Computed values

cubic Hf2BiNaO6 in No. 225 by HSE06@PBE -> calculated band gap 2.45 eV
beta-quartz silica by optB88-vdW (remark: doubtful) -> reciprocal of the direction-averaged inverse hole effective mass 3.056 m0
ZnI2 (zinc iodide), free-standing 2D crystal by vdW-DF-C09 -> electron affinity χ 2.73 eV
cubic Ni2CoFe in No. 216 by PBEsol -> DOS near EF (about ±0.2 eV) 1.151 states/eV per atom, average band velocity magnitude at EF 2.155 10⁵ m/s, spin polarization around the Fermi energy -70.34 %, maximum spin magnetic moment on a single atom 2.732 μB
hexagonal WMoN2 in No. 174, in the ZrWN2 lattice by r2SCAN -> DOS near EF (about ±0.4 eV) 0.861 states/eV per atom
trigonal AlGaNP in No. 156 by r2SCAN+rVV10 -> atomic volume 15.4 Å3/atom
Bi3SbTe6, sheet, +2.4% uniaxial strain along a shortest lattice vector, other dimensions held by PBE -> calculated band gap 0.69 eV
L12 lanthanum tristannide by PBE -> compression modulus 55 GPa [measured: bulk modulus = 51.5 GPa (295 K, from elastic constants of the neutron phonon dispersion)]
hexagonal WC (tungsten carbide) in No. 186 by PBE -> atomic volume 12.8 Å3/atom [measured: WC (P-6m2): volume = 10.32 Å³/atom (diffraction)]
ZrPtS2Se2, sheet, +3.2% biaxial strain in its plane by GFN1-xTB (tight binding) (remark: doubtful) -> electron band mass 0.58 m0
trigonal In2O3 (indium oxide) in No. 152, -0.5% isotropic strain within the (11-20) plane by r2SCAN -> calculated lowest direct bandgap 0.952 eV [measured: unstrained In2O3 (bixbyite, Ia-3): band gap = 2.93 eV]
HfZrO4 in R-3m by PBE -> calculated band gap 3.60 eV
tetragonal Mn2HfSr3O9 in No. 99, -2.25% biaxial strain in (001), no Poisson relaxation by PET-OMat-S (machine-learned potential) -> elastic strain energy 14.16 meV per atom, average in-plane normal stress (+ tensile, − compressive) -8.203 GPa
tetragonal CrHfN2 in No. 123 by RPBE -> net spin moment 0.75 μB/atom
NiS in P42/mmc by PET-OMAD-S (machine-learned potential) -> atomic volume 15.1 Å3/atom [measured: NiS (R3m): volume = 14.02 Å³/atom (diffraction)]
monoclinic Al3InCd2O8 in No. 8, +3% isotropic strain within the (001) plane by MACE-MPA-0 (machine-learned potential) -> atomic volume 12.1 Å3/atom
YAl3InN5 in Imm2, on the lattice of YSc3InN5 by PBE -> electron band mass 0.09 m0
trigonal ZnCdO2 in No. 156, -1.2% isotropic strain within the (0001) plane by LAK -> calculated lowest direct bandgap 0.573 eV
hexagonal diplatinum silicide, -4.5% biaxial strain in (0001), no Poisson relaxation by PBEsol -> DOS near EF (about ±0.2 eV) 0.198 states/eV per atom, elastic strain energy 110.4 meV per atom, average in-plane normal stress (+ tensile, − compressive) -31.16 GPa
tetragonal HgZnS2 in No. 115 by PBE -> calculated lowest direct bandgap 0.587 eV
SnGeSe2, free-standing 2D crystal, +3.2% in-plane uniaxial strain perpendicular to the shortest lattice vector by PBE (remark: doubtful: the k-points may have missed a band edge, or a crossing of bands) -> E_vac − E_VBM 4.43 eV
CdMn2SnO6 in P-3m1 by PET-OMat-S (machine-learned potential) -> arithmetic mean of the Voigt and Reuss shear moduli 44.46 GPa, VRH Young's modulus 120.6 GPa, elastic stiffness coefficient c11 180.6 GPa, elastic stiffness coefficient c12 110.5 GPa, elastic stiffness coefficient c13 109.7 GPa, elastic stiffness coefficient c33 246.8 GPa
monoclinic NiPS3 (nickel phosphorus trisulfide) in No. 12, +1% isotropic strain within the (001) plane by PBE+D3(BJ) -> calculated lowest direct bandgap 0.749 eV [measured: NiPS3 (C2/m): optical gap = 1.8 eV (roughly, the onset of absorption above weak d–d peaks, between 10 and 400 K, by spectroscopic ellipsometry, on a single crystal)]
AlN (aluminum nitride) by GW (G0W0@PBE) -> calculated lowest direct bandgap 5.777 eV [measured: band gap = 6.1 eV (wurtzite, 0 K)]